Computed values

AlTcSi23O47 (P1) by r2SCAN => volume 12.9 Å³ per atom
silver bismuth oxide AgBiO2 (C2/c, monoclinic) by r2SCAN => volume 18.2 Å³ per atom
calcium beryllium selenide CaBe11Se12 (R-3c, rhombohedral) by HSE06 => volume 18.6 Å³ per atom
Ba3La13Bi12 (R3) by r2SCAN+rVV10 => volume 35.5 Å³ per atom
barytocalcite Ba0.5Ca0.5CO3 by r2SCAN => volume 13.3 Å³ per atom [experimental value: volume = 13.32 Å³/atom (diffraction)]
Na3VO4 (I-42m) by r2SCAN => volume 14.6 Å³ per atom
SrSO4 (P2_12_12_1, orthorhombic) by HSE06 => volume 14.4 Å³ per atom [experimental value: SrSO4 (Pnma): volume = 12.83 Å³/atom (diffraction)]
titanium telluride Ti3Te7 (Pmmn, orthorhombic) by r2SCAN+D4 => volume 28.6 Å³ per atom
CaYNiTaO6 (P2_1, monoclinic) by r2SCAN+U => volume 11.7 Å³ per atom
Ni3CuGa6 intermetallic (P3m1, trigonal) by r2SCAN => volume 13.8 Å³ per atom
cesium silver tantalum telluride Cs2AgTaTe4 (Fddd, orthorhombic) by r2SCAN+rVV10 => volume 40.2 Å³ per atom
NbAu2 intermetallic (I4/mmm, tetragonal) by r2SCAN => volume 17.5 Å³ per atom [experimental value: NbAu2 (P6/mmm): volume = 16.69 Å³/atom (diffraction)]